First-principles data

[TPSSh] CuAuZnGeSe4 (I-4): V/N = 23.3 A^3/atom
[DFT-r2SCAN] Mg3Hg2ZnS6 (P3m1): V/N = 23.2 A^3/atom
[DFT-PBEsol] ordered MgS0.25Se0.75 (Pm-3m), -0.5% uniaxial strain along [001]: V/N = 19.5 A^3/atom
[SevenNet-l3i5 (machine-learned potential)] BeMg3Se2Te2 (Pmm2): V/N = 27.8 A^3/atom
[DFT-r2SCAN] Sn2CSi5 (Cmm2): V/N = 20.4 A^3/atom
[r2SCAN+D3(BJ)-ATM] Ta3PdZn2 (P4/mmm): V/N = 16.0 A^3/atom
[DFT-HSE06] In2GeS (R-3m): V/N = 22.5 A^3/atom
[DFT-r2SCAN] LaSn3P4 (Pm-3m): V/N = 23.6 A^3/atom
[PET-MAD-S 1.6 (machine-learned potential)] ordered Sr0.5Ca0.5F (R-3m): V/N = 23.0 A^3/atom
[DFT (LDA)] CaAgSCl (R-3m): V/N = 21.4 A^3/atom
[DFT-PBEsol] Rh2O3(II)-type In2O3, -1.5% uniaxial strain along [010]: V/N = 12.3 A^3/atom; vs observed: unstrained In2O3 (R-3c): volume 12.61 Å³/atom (diffraction)
[BEEF-vdW] SrHgSi (P63/mmc): V/N = 27.3 A^3/atom
[HSEsol] LaZrAs (P4/nmm): V/N = 24.1 A^3/atom
[BLYP] TiCu2Sb (P4/mmm): V/N = 16.7 A^3/atom
[DFT-PBEsol] La2Au (P-3m1): V/N = 30.7 A^3/atom
[HISS] BiSb (R3m): V/N = 33.6 A^3/atom
[r2SCAN+D3(BJ)] Sn3Se4Te2 (P-3m1): V/N = 28.3 A^3/atom
[PET-OMat-S+D3(BJ) (machine-learned potential)] Na2ThP2 (P-3m1), +3% uniaxial strain along [0001]: V/N = 24.1 A^3/atom
[DFT-r2SCAN] orthorhombic SnS (Pnma), +1.2% biaxial strain in the (010) plane: V/N = 26.0 A^3/atom; vs observed: unstrained SnS (Pnma): volume 24.54 Å³/atom (diffraction)
[PET-MAD-S 1.6 (machine-learned potential)] Fr2AsP2 (Fmmm): V/N = 39.3 A^3/atom
[DFT-PBEsol] ZrAuHg4 (P6/mmm): V/N = 20.3 A^3/atom
[r2SCAN+D4] LiAgGa2Te4 (I-4), +3.6% uniaxial strain along [110]: V/N = 30.2 A^3/atom
[LDA+U] AgNi2AlO4 (I-42m): V/N = 11.0 A^3/atom
[DFT-HSE06] BaRh2Sn (R-3m): V/N = 24.7 A^3/atom